{"compound": "magnesium orthostannate (Mg2SnO4)", "space_group": "P4_122, tetragonal", "method": "HSE06", "computed Eg [eV]": 4.8}
{"compound": "CsHfTa16Bi2", "space_group": "P4mm, tetragonal", "method": "r²SCAN+rVV10", "computed Eg [eV]": 0.0}
{"compound": "aluminium monotelluride (AlTe)", "space_group": "C2/m, monoclinic", "method": "HSE06", "computed Eg [eV]": 2.2}
{"compound": "pyrochlore neodymium iridate", "method": "r²SCANh", "remark": "4f levels left out", "computed Eg [eV]": 0.5, "measured": "band gap = 0.04 eV (pyrochlore, 5 K, optical conductivity)"}
{"compound": "Mg2Ti3Pd17Au6", "space_group": "P-1, triclinic", "method": "r2SCAN", "computed Eg [eV]": 0.0}
{"compound": "PbMgTeO6", "space_group": "P-31c, trigonal", "method": "HSE06", "computed Eg [eV]": 1.7}
{"compound": "Mg2TeSe", "space_group": "R3m, rhombohedral", "system": "start: r²SCAN", "method": "GW (G₀W₀@r²SCAN)", "computed Eg [eV]": 3.6}
{"compound": "AgCuSb2Se4", "space_group": "P2_1/m, monoclinic", "method": "HSE06", "computed Eg [eV]": 1.3}